In the lab, La3CuSnSe7 (P63) shows a = 10.721, c = 6.277 Å (hexagonal) and a density of 6.1208 g/cm³ (hexagonal, calculated from X-ray cell). At the r2SCAN level, La3CuSnSe7 (space group P6_3) shows a cell parameter a of 10.77 Å, a lattice parameter c of 6.379 Å, a density of 5.970 g cm⁻³, an average distance from each atom to its closest neighbor of 2.585 Å, a distance from tin to the closest atom in its first coordination shell of 2.495 Å and a longest Sn bond length in the first coordination shell of 2.541 Å.
At the PBEsol level, Pb5SnTe6 (space group C2/m) shows a cell volume per atom of 33 Å³/atom.
According to AM05, ScSeF (space group P6_3/mmc) (remark: without LO-TO splitting) has a highest Γ-point phonon frequency of 358 cm^-1.
At the r2SCAN level, WRuIr2 (space group Cmcm) shows a cell volume per atom of 14 Å³/atom.
According to r2SCAN, Ba3SrTa2O9 (space group P-3m1) ((0001)-plane biaxial strain: +1%) has a lowest zone-centre optic mode frequency (negative when imaginary) of -87.03 cm^-1, a mean electronic dielectric constant ε_∞ of 4.106, an isotropically averaged refractive index n(λ → ∞) of 2.026 and a Δn (n_e − n_o) of -0.054.
According to OFR2, AgY2ScC (space group P4/mmm) has a cell volume per atom of 21 Å³/atom.
At the SevenNet-0 (machine-learned potential) level, AuIn (space group P6_3/mmc) (remark: without LO-TO splitting) shows a highest Γ-point phonon frequency of 113 cm^-1.
At the r2SCAN level, BeZnS2 (space group Pmn21) (remark: doubtful) shows a reciprocal of the direction-averaged inverse hole effective mass of 0.733 m_e.
According to r2SCAN, Ba3OS2 (space group P-3m1) (uniaxial [1-100] strain of +2.4%, laterally clamped) has a strain energy of 3.553 meV per atom and a σ_uniaxial (tensile > 0) of 1.596 GPa.
According to mTASK, Ti8Hg (space group I4/mmm) has a N(E) within ~0.2 eV of E_F of 0.964 states/eV per atom.
According to PBEsol, K2Ba2BiSb (space group P-4m2) ((100)-plane biaxial strain: -2.25%) has a cell volume per atom of 45 Å³/atom.
According to LDA, ordered MgS0.8Te0.2 (space group I-4m2) has a calculated energy band gap of 1.5 eV.
According to AM05, Ag2Ni3Sn2 (space group R-3m) has a cell volume per atom of 15 Å³/atom.
According to PBEsol, AgCu2VSe4 (space group P-42m) has a calculated energy band gap of 0.6 eV.
At the vdW-DF level, AgAuSe2 (space group C2/m) (on the lattice of AgAuS2) (remark: doubtful: it relaxed to a cell whose proportions differ from the given one's by over 8%; without LO-TO splitting) shows a highest Γ-point phonon frequency of 213 cm^-1.
At the HSE06 level, ordered Mg0.5Cd0.5O (space group R-3m) ((0001) plane strained biaxially by +2.4%, remaining dimensions unchanged) shows a calculated lowest direct bandgap of 3.156 eV.
According to r2SCAN+D3(BJ), NaNbOCl4 (space group C2) has a cell volume per atom of 23 Å³/atom.
At the PBEsol level, Mg2AgInS4 (space group I-42m) shows a B_0 of 60 GPa.
According to PET-OMat-S (machine-learned potential), ScTiW (space group Imma) has a B_0 of 105 GPa.
According to PET-OMat-S (machine-learned potential), Sc2InAlN4 (space group Cm) has a B_0 of 192 GPa.
According to r2SCAN, Cr2N (space group P6_3/mmc) (remark: without LO-TO splitting) has a highest Γ-point phonon frequency of 616 cm^-1.
At the rVV10 level, ZrPt2S2Se4 (space group P3m1) shows a N(E) within ~0.2 eV of E_F of 0.097 states/eV per atom, a G_Hill of 26.86 GPa, a Hill-averaged Young's modulus of 67.04 GPa, an elastic constant C11 of 139.8 GPa, an elastic constant C12 of 40.65 GPa and an elastic constant C13 of 23.04 GPa.
According to PBEsol, MoSiSb (space group I4mm) has a (ρλ)_avg over directions of 10.09 10⁻¹⁶ Ω m², a ρ_0λ within the basal plane of 11.33 10⁻¹⁶ Ω m², a ρλ along the c-axis of 8.272 10⁻¹⁶ Ω m², a Hill-averaged Poisson ratio of 0.248, a longitudinal acoustic velocity (polycrystalline average) of 5.646 km s⁻¹ and a polycrystalline shear wave velocity of 3.269 km s⁻¹.
At the PBEsol+SOC level, V3O4 (space group I4/mmm) (remark: doubtful) shows a N(E) within ~0.2 eV of E_F of 0.891 states/eV per atom, a largest local spin magnetic moment μ_spin of 1.455 μB and a largest single-atom μ_orb (magnitude) of 0.027 μB.
At the PBEsol level, Ag2TeF6 (space group P-31m) (remark: doubtful: it relaxed to a cell whose proportions differ from the given one's by over 8%) shows an effective mass of electrons of 0.56 m_e.
At the HSE06 level, CsMgI3 (space group P6_3/mmc) shows a lowest zone-centre optic mode frequency (negative when imaginary) of 12.15 cm^-1.
When unstrained CaMg2Bi2 (P-3m1) is measured, the thermal conductivity is 2.91 W/(m K) (polycrystal, 295 K, less the electrons' part, measured total less Wiedemann-Franz electronic part). When unstrained CaMg2Bi2 (P-3m1) is measured, the thermal conductivity is 2.9 W/(m K) (polycrystal, 302 K, less the electrons' part). According to PBEsol, CaMg2Bi2 (space group P-3m1) ((0001)-plane biaxial strain: +0.75%) has a lowest zone-centre optic mode frequency (negative when imaginary) of 56.94 cm^-1, a mean phonon thermal conductivity κ_ph at a temperature of 300 K of 3.943 W/(m K), a lattice thermal conductivity perpendicular to the c axis at 300 K of 3.886 W/(m K), a lattice thermal conductivity in the c direction at 300 K of 4.057 W/(m K) and a κ_l,avg (300 K, no isotope scattering) of 3.962 W/(m K).
According to vdW-DF-cx, chalcopyrite CuBSe2 (space group I-42d) ((100)-plane biaxial strain: -4.5%) (remark: without LO-TO splitting) has a highest Γ-point phonon frequency of 615 cm^-1.
According to PBEsol, SrGe2Br5Cl (space group Cm) (remark: doubtful) has an effective mass of electrons of 0.66 m_e.
At the SCAN+rVV10 level, Cs2SnZn2Te4 (space group C2/m) (remark: doubtful: it includes the strain energy of another functional's geometry) shows a formation energy from the elements of -0.7 eV per atom.
At the LDA level, infinite-layer LaNiO2 ((001)-plane biaxial strain: -1.6%) shows a N(E) within ~0.2 eV of E_F of 0.311 states/eV per atom, a mean Fermi speed of 5.040 10⁵ m/s and a largest local spin magnetic moment μ_spin of 0.000 μB.
According to HSE06, Ni5Al (space group Cmmm) (-4.5% axial strain in the [001] direction) (remark: doubtful) has a cell volume per atom of 11 Å³/atom.